| formula | symmetry | case | lab value | functional | ΔE_f [eV atom⁻¹] |
|---|---|---|---|---|---|
| hafnium titanate | P2/c | NM calculation | HfTiO4 (orthorhombic alpha-PbO2 type, disordered, Pbcn): formation enthalpy = -2034 kJ/mol (powder, 298 K, oxide-melt solution calorimetry with tabulated oxide enthalpies) | DFT (r2SCAN) | -3.54 |
| zirconium monotelluride | P4/nmm | - | - | r2SCAN+D4 | -1.01 |
| CoThSi2 | Cmcm | - | - | DFT (r2SCAN) | -0.77 |
| In9Bi7O24 | P1 | NM calculation | - | r2SCANh | -1.53 |
| CrB-type GaSc | - | - | - | DFT (r2SCAN) | -0.68 |
| Sr11GeV24O72 | Pm | - | - | DFT (r2SCAN) | -2.77 |
| Hf15CaSi16 | Cm | - | - | DFT-PBEsol | -0.85 |
| BaMg2O3 | C2/m | - | - | DFT (r2SCAN) | -2.74 |